DFT results

[LDA] α-germanium(II) telluride (remark: without LO-TO splitting): top zone-centre optical mode = 135 cm-1; vs expt.: highest zone-centre phonon = 123 cm⁻¹ (rhombohedral, A1 mode, Raman)
[MACE-MPA-0 (machine-learned potential)] ScCu2PS2 (I4/mmm) (remark: without LO-TO splitting): top zone-centre optical mode = 324 cm-1
[MACE-MPA-0 (machine-learned potential)] Na2TaNbO6 (R3) (remark: without LO-TO splitting): top zone-centre optical mode = 906 cm-1
[PBE] HfPtSi (F-43m), +2% biaxial strain in the (110) plane, other dimensions held (remark: without LO-TO splitting): top zone-centre optical mode = 242 cm-1
[PBEsol] WCoAl2 (P4/mmm) (remark: without LO-TO splitting): top zone-centre optical mode = 377 cm-1
[PET-OMat-S (machine-learned potential)] CoCu2Pd3In6 (P2/m) (remark: without LO-TO splitting): top zone-centre optical mode = 232 cm-1
[PET-OMAD-S (machine-learned potential)] GePbCSn (P3m1) (remark: without LO-TO splitting): top zone-centre optical mode = 592 cm-1
[LDA] plumbous bromide (PbBr2), ultrathin sheet (remark: without LO-TO splitting): top zone-centre optical mode = 149 cm-1
[GFN1-xTB (tight binding)] 3R-moly disulfide (R3m), +2.25% biaxial strain in the (0001) plane, other dimensions held (remark: doubtful: it relaxed to a cell whose proportions differ from the given one's by over 8%; without LO-TO splitting): top zone-centre optical mode = 388 cm-1; vs expt.: unstrained MoS2 (P63/mmc): highest zone-centre phonon = 470 cm⁻¹ (300 K, infrared reflectivity)
[r2SCAN+rVV10] Sn2SSe (Pmn21) (remark: without LO-TO splitting): top zone-centre optical mode = 264 cm-1
[rigid-ion Morse (force field)] zirconium titanate (ZrTiO4) (P-4m2) (remark: without LO-TO splitting): top zone-centre optical mode = 940 cm-1; vs expt.: ZrTiO4 (zirconium titanate, Zr/Ti disordered, Pbcn): highest zone-centre phonon = 790 cm⁻¹ (powder, Raman spectroscopy)
[PBE] NaYbSe2 (R-3m) (remark: without LO-TO splitting): top zone-centre optical mode = 182 cm-1; vs expt.: highest zone-centre phonon = 172.8 cm⁻¹ (single crystal, 3.3 K, Raman)
[PBE] BaCaZn2Ge2 (P-6m2) (remark: without LO-TO splitting): top zone-centre optical mode = 198 cm-1
[PET-MAD-S 1.6 (machine-learned potential)] Hf2Zr3S10, sheet, -2.4% biaxial strain in its plane (remark: without LO-TO splitting): top zone-centre optical mode = 352 cm-1
[PET-OMat-S (machine-learned potential)] NiTiSb (F-43m) (remark: without LO-TO splitting): top zone-centre optical mode = 223 cm-1
[PW91] rock-salt gallium monoarsenide, on the lattice of AlAs (remark: without LO-TO splitting): top zone-centre optical mode = 135 cm-1; vs expt.: unstrained GaAs (F-43m): highest zone-centre phonon = 267.5 cm⁻¹ (zone-centre TO phonon)
[LDA] Sn2ScTaO6 (P4/mmm) (remark: without LO-TO splitting): top zone-centre optical mode = 789 cm-1
[PBE] GeSnSTe (R3m) (remark: without LO-TO splitting): top zone-centre optical mode = 198 cm-1
[MACE-MPA-0 (machine-learned potential)] B1 indium mononitride (remark: without LO-TO splitting): top zone-centre optical mode = 212 cm-1; vs expt.: InN (F-43m): highest zone-centre phonon = 457 cm⁻¹ (film, Raman scattering)
[PET-MAD-S 1.6 (machine-learned potential)] InGaPAs (R3m), +0.75% biaxial strain in the (0001) plane (remark: without LO-TO splitting): top zone-centre optical mode = 318 cm-1
[SevenNet-l3i5 (machine-learned potential)] TiTa (Cmmm) (remark: without LO-TO splitting): top zone-centre optical mode = 178 cm-1
[PBE] Al4P3As (Amm2) (remark: without LO-TO splitting): top zone-centre optical mode = 418 cm-1
[MACE-MPA-0 (machine-learned potential)] HfTa3O8 (Cmmm) (remark: without LO-TO splitting): top zone-centre optical mode = 592 cm-1
[PET-MAD-S 1.6 (machine-learned potential)] Mo4ZrN5 (Immm) (remark: without LO-TO splitting): top zone-centre optical mode = 627 cm-1